Simulation summary

tetragonal barium zirconium lead oxide Ba₂ZrPbO₆ (P4/mmm, tetragonal)
functional: SevenNet-l3i5 (machine-learned potential)
lowest optical-branch frequency at the BZ center (negative for an imaginary mode): 64.41 cm⁻¹

orthorhombic O₅STi (Pnma, orthorhombic), at 1.5 GPa
functional: PBEsol0
calculated band-gap energy: 4.43 eV

orthorhombic lutetium tantalum niobium oxide Lu₂TaNbO₈ (Immm, orthorhombic)
functional: r2SCAN+rVV10
remark: doubtful: it includes the strain energy of another functional's geometry
formation energy per atom: -3.39 eV atom⁻¹

orthorhombic intermetallic CoPt₂Ni (Pmmm, orthorhombic)
functional: PBEsol
net spin moment: 0.84 μB per atom

rhombohedral In₂O₃, shear strain of +1.5% between the [11̄00] and [0001] directions
functional: r2SCAN
remark: doubtful
directionally averaged hole effective mass (harmonic mean): 1.622 mₑ

tetragonal lanthanum aluminum telluride LaAlTe₃ (I4̄m2, tetragonal)
functional: PBEsol
remark: doubtful
elastic tensor component C11: 74.61 GPa
elastic tensor component C12: 42.91 GPa
elastic tensor component C13: 19.98 GPa
elastic tensor component C33: 93.97 GPa
elastic tensor component C44: -2.04 GPa

hexagonal Mo (P6₃/mmc, hexagonal)
functional: r2SCAN
average volume per atom: 16.0 A^3/atom
expt.: Mo (Im-3m): volume = 15.59 Å³/atom (diffraction)

anti-CdCl2-type Cs2O (R-3m), -3.6% biaxial strain in the (0001) plane
functional: PBEsol
remark: doubtful
static εr: 11.3

monoclinic molybdenum phosphide MoP₂ (C2/m, monoclinic), uniaxial strain ∥ [010]: -1%
functional: PBEsol
maximum first-shell bond length around phosphorus: 2.768 angstrom
average transverse strain: 0.178 %

A15 IrTi₃ (Pm3̄n, cubic)
functional: r2SCAN
remark: without LO-TO splitting
top zone-centre optical mode: 323 cm⁻¹

MgCdSeTe (Pmm2)
functional: MS2
average volume per atom: 30.6 A^3/atom

D022 NbAl3 (I4/mmm), +1.2% uniaxial strain along [001]
functional: PW91
average DOS within approximately ±0.2 eV of the Fermi level: 0.140 states/eV per atom
strain energy: 1.810 meV per atom
axial stress under uniaxial loading (tensile positive): 2.978 GPa

orthorhombic Ge₅Si (Imm2, orthorhombic), +0.5% (001) biaxial strain
functional: PBEsol
remark: without LO-TO splitting
top zone-centre optical mode: 385 cm⁻¹

Ge5C3 (P-43m)
functional: PBEsol
a-axis length: 4.854 angstrom
ρ: 5.795 g/cm3
nearest-neighbor distance averaged over all atoms: 2.080 angstrom

orthorhombic manganese iridium zinc phosphide Mn₂Ir₅ZnP₂ (Pbam, orthorhombic)
functional: PBE
a-axis length: 9.159 angstrom
cell length b: 9.190 angstrom
length of lattice vector c: 3.436 angstrom

Na3OCl (Pm-3m), -1% biaxial strain in the (001) plane
functional: MACE-MPA-0+D3(BJ) (machine-learned potential)
average volume per atom: 17.9 A^3/atom
expt.: unstrained Na3OCl (Pm-3m): volume = 18.18 Å³/atom (diffraction)

blue gold (AuIn₂)
functional: LDA
average volume per atom: 22.5 A^3/atom
expt.: volume = 22.91 Å³/atom (diffraction)

monoclinic Cu₂GeSe₃ (Cm, monoclinic)
functional: PBEsol
average DOS within approximately ±0.4 eV of the Fermi level: 0.401 states/eV per atom
energy relative to the Imm2 ordering: 53.40 meV per atom

rhombohedral hafnium platinum nickel germanide Hf₄Pt₃NiGe₄ (R3m, rhombohedral)
functional: r2SCAN
average volume per atom: 18.5 A^3/atom

bismuth vanadium telluride BiVTe₃, atomically thin sheet
functional: PBE
remark: doubtful
work function Φ: 4.31 eV

rhombohedral Al₂I₂P₂Zn (R3m, rhombohedral)
functional: rVV10
average volume per atom: 27.5 A^3/atom

tetragonal barium scandium tantalum oxide Ba₂ScTaO₆ (P4/mmm, tetragonal)
functional: PBEsol
a-axis length: 4.085 angstrom
length of lattice vector c: 8.278 angstrom
ρ: 7.172 g/cm3
nearest-neighbor distance averaged over all atoms: 2.163 angstrom
shortest bond length from Sc to its first coordination sphere: 2.042 angstrom
maximum first-shell bond length around scandium: 2.190 angstrom

orthorhombic Br₂Cl₄Rb₂Ti (Imm2, orthorhombic)
functional: PET-OMAD-S (machine-learned potential)
formation energy per atom: -1.79 eV atom⁻¹

monoclinic ordered Ge₀.₂₅Si₀.₇₅ (C2/m, monoclinic), uniaxial strain ∥ [100]: +1.5%
functional: GFN1-xTB (tight binding)
strain energy: 2.005 meV per atom
axial stress under uniaxial loading (tensile positive): 1.899 GPa